Computed values

Q: What does r2SCAN+rVV10 give for CrBr3 [R-3]?
A: The volume per atom is 26 Å³ per atom.
In the lab, CrBr3 (R-3) shows a volume of 25.74 Å³/atom (diffraction).

Q: What does PBEsol+D3(BJ) give for GaBP2 [P-4m2] (on the lattice of InBP2) (remark: without LO-TO splitting)?
A: The highest Γ-point phonon frequency is 604 cm-1.

Q: What does r²SCAN give for orthorhombic AlB2N3 [Fmm2]?
A: The electron effective mass m* is 0.64 m_e.

Q: What does GGA-PBE give for orthorhombic CsCu2Cl3 [Cmcm]?
A: The electron effective mass m* is 0.41 m_e.

Q: What does SevenNet-l3i5 (machine-learned potential) give for tetragonal BaCaMn2Bi4 [P4mm] (+2% (100) biaxial strain) (remark: not the ground state)?
A: The elastic strain energy is 3.459 meV per atom and the average in-plane stress (σxx + σyy)/2 (tensile > 0) is 0.873 GPa.

Task: estimate the rev-vdW-DF2 result for trigonal Ge2SbAsTe5 [P3m1] (+1% (0001) biaxial strain).
Answer: a-axis lattice constant 4.254 Å, c lattice constant 16.72 Å, crystal density 6.208 g/cc, average nearest-neighbor distance ⟨dNN⟩ 2.969 Å, minimum first-shell coordination distance d_min of Ge 2.974 Å and distance from Ge to its farthest first-shell neighbor 3.024 Å

Q: What does GGA-PBE give for orthorhombic BaTiO3 (-1.6% (001) biaxial strain)?
A: The elastic strain energy is 6.821 meV per atom and the average in-plane stress (σxx + σyy)/2 (tensile > 0) is -5.216 GPa.

Task: estimate the GGA-PBEsol result for full-Heusler VNi2Sn.
Answer: near-Fermi-level density of states (DOS, window half-width ≈ 0.2 eV) 1.179 states/eV per atom, average Fermi velocity 1.975 10⁵ m/s, electron spin polarization in an energy window around EF 50.33 %, C11 185.0 GPa, C12 185.0 GPa and C44 68.34 GPa

Task: estimate the PBEsol+D3(BJ) result for trigonal CaZn2P2 [P-3m1].
Answer: electron effective mass m* 0.33 m_e

Q: What does MACE-MPA-0+D3(BJ) (machine-learned potential) give for monoclinic ordered ZnSe0.75Te0.25 [Cm] (remark: without LO-TO splitting)?
A: The highest Γ-point phonon frequency is 219 cm-1.

Q: What does GLLB-SC give for rhombohedral PbSiCSe [R3m] (at 2 gigapascals)?
A: The calculated E_gap is 1.6 eV.

Task: estimate the GFN1-xTB (tight binding) result for orthorhombic ordered W0.25Mo0.75S2 [Pmm2] (at 1.5 gigapascals) (remark: doubtful: it relaxed to a cell whose proportions differ from the given one's by over 8%).
Answer: calculated E_gap 1.1 eV